[GGA-PBEsol] GaMgF5 in C2/c: theoretical energy gap = 5.2 eV
[rVV10] C18H4Cl4N4S4 in P-1 (remark: doubtful: the cell isn't fully relaxed): volume = 13 Å^3/atom [measured: volume = 13.47 Å³/atom (93 K, diffraction)]
[GGA-PBEsol] Al2Ag6Ni3Ir in P3m1: D(E) averaged from about 0.4 eV below to about 0.4 eV above EF = 0.614 states/eV per atom
[HSE] ZnSiSe in P3m1, at 1 GPa: theoretical energy gap = 0.0 eV
[r²SCAN] V3Se4 in P-1 (remark: doubtful: it relaxed to a cell whose proportions differ from the given one's by over 8%): volume = 20 Å^3/atom [measured: V3Se4 (C2/m): volume = 18.24 Å³/atom (diffraction)]
[GGA-PBEsol] Pb2Tl2KCs in P4mm (remark: doubtful: the k-mesh, or the interpolation on it, may be too coarse): D(E) averaged from about 0.2 eV below to about 0.2 eV above EF = 0.339 states/eV per atom
[PBEsol+DMFT] RhIrCr2Hf4 in P4/mmm: max. long-lived d moment (PM state) = 0.757 Bohr magnetons, largest instantaneous d-shell magnetic moment = 2.085 Bohr magnetons, quasiparticle mass enhancement factor m*/mb = 1.505
[GGA-PBEsol] Cu8Ag in P-31m: ΔEf = 0.0 eV/atom
[rVV10] CF2OS in P21/c: theoretical energy gap = 2.9 eV
[SOGGA11] Hf3NbCN2 in Imm2, +1% uniaxial strain along [001], other dimensions held: D(E) averaged from about 0.2 eV below to about 0.2 eV above EF = 0.416 states/eV per atom, strain energy Es = 1.473 meV/atom, uniaxial stress (+ tensile, − compressive) = 4.112 GPa
[optB88-vdW] Sc2CdO4 in Fd-3m, at 4 GPa: effective mass of electrons = 0.37 m0
[r2SCAN+D3(BJ)] PtHf3Te8 in P-3m1: density = 8.268 g/cm³, ⟨dNN⟩ = 2.829 Å, cell length a = 3.980 Å, unit-cell parameter c = 25.64 Å, average of the 3 shortest interatomic distances from the Te site = 2.830 Å